KTbS2 (R-3m): calculated and measured properties

Lattice constant a. Calculations give 4.014 Å with GGA-PBEsol. In the lab it is 4.052 Å (single crystal, single-crystal X-ray diffraction) and 4.051 Å (α-NaFeO2 type, X-ray diffraction).

Volume. Calculations give 25.24 Å³/atom with GGA-PBEsol, 25.63 Å³/atom with r2SCAN+rVV10, 26.07 Å³/atom with r²SCAN, 27.1 Å³/atom with B3LYP, 25.48 Å³/atom with SevenNet-0+D3(BJ) (machine-learned potential), 26.48 Å³/atom with MACE-MPA-0 (machine-learned potential) and 25.62 Å³/atom with rev-vdW-DF2. Measurements give 25.94 Å³/atom (295 K, diffraction).

Lattice constant c. Calculations give 21.71 Å with GGA-PBEsol. Measurements give 21.87 Å (α-NaFeO2 type, X-ray diffraction).